Calculated properties

* platinum zinc germanide Pt7ZnGe2 (space group I4/mmm, No. 139): r2SCAN volume 16 Å³/atom
* Zr3CAs (space group Cmcm, No. 63): r2SCAN volume 17 Å³/atom
* Al5Sb3Te3 (space group P2221): r²SCAN+rVV10 volume 30 Å³/atom
* titanium tin antimonide TiSnSb (space group Fddd, No. 70): r²SCAN+rVV10 volume 22 Å³/atom; vs experiment: volume 21.56 Å³/atom (diffraction)
* intermetallic LaNi (space group Cmcm, No. 63): r²SCAN+rVV10 volume 22 Å³/atom
* Sc2SbTe (space group R-3m, No. 166): r²SCAN+rVV10 volume 25 Å³/atom
* fluorite-type HgF2: r2SCAN volume 14 Å³/atom; vs experiment: volume 14.17 Å³/atom (diffraction)
* intermetallic U2Pt2Sn (space group P42/mnm, No. 136): r2SCAN volume 23 Å³/atom
* intermetallic ScMg11Hg (space group C2/m, No. 12): r2SCAN volume 23 Å³/atom
* yttrium hafnium boride YHf2B6 (space group P6/mmm, No. 191): r2SCAN volume 11 Å³/atom
* intermetallic Dy2CuAl3 (space group R-3m, No. 166): r2SCAN volume 19 Å³/atom
* bcc Sm, non-spin-polarized: r2SCAN volume 34 Å³/atom; vs experiment: Sm (P63/mmc): volume 33.79 Å³/atom (diffraction)
* barium magnesium niobium oxide Ba3MgNb2O9 (space group P-3m1, No. 164): r2SCAN volume 14 Å³/atom; vs experiment: volume 13.65 Å³/atom (diffraction)
* Dy3Au4Zn2 (space group Pnma): r²SCAN+rVV10 volume 20 Å³/atom
* Cu8Al15SbO32 (space group C2/m): r²SCAN+U volume 10 Å³/atom
* Ni2Ge3O8 (space group C2/m, No. 12): r²SCAN+U volume 10 Å³/atom
* dysprosium phosphide Dy3P2 (space group P-3m1, No. 164): rev-vdW-DF2 volume 25 Å³/atom
* copper niobium oxide CuNb3O8 (space group P21/c, No. 14): r²SCANh volume 12 Å³/atom; vs experiment: volume 11.67 Å³/atom (diffraction)
* K2SiP2 (space group Ibam, No. 72): HSE06 volume 27 Å³/atom
* intermetallic Mg2CuAg (space group P4/mmm, No. 123): r2SCAN volume 17 Å³/atom
* sodium neodymium selenide NaNd5Se8 (space group I-4, No. 82): r²SCAN+rVV10 volume 25 Å³/atom
* alpha-BeSO4: r²SCAN+rVV10 volume 11 Å³/atom; vs experiment: volume 11.59 Å³/atom (diffraction)
* AgAcOSe (space group P4/nmm, No. 129): HSE06 volume 21 Å³/atom
* In2TeS4 (space group Pmma, No. 51): r2SCAN volume 28 Å³/atom
* intermetallic Nb2W3 (space group I4/mmm, No. 139): r2SCAN volume 17 Å³/atom
* RhIn24As7Se24 (space group P1, No. 1), non-spin-polarized: r²SCAN+rVV10 volume 28 Å³/atom
* bismuth nickel selenide BiNiSe (space group P213, No. 198): r2SCAN volume 20 Å³/atom
* Mg3Ir4Sn (space group I4/mmm): r2SCAN volume 15 Å³/atom
* Al8Mg9Ca3Si12O48 (space group C2, No. 5): r2SCAN volume 10 Å³/atom
* BiKGeS4 (space group P21/c, No. 14): r2SCAN volume 27 Å³/atom; vs experiment: volume 26.33 Å³/atom (93 K, diffraction)
* intermetallic MgCuSn3 (space group Cmmm, No. 65): r2SCAN volume 24 Å³/atom
* BaBS3 (space group P1, No. 1): r2SCAN volume 26 Å³/atom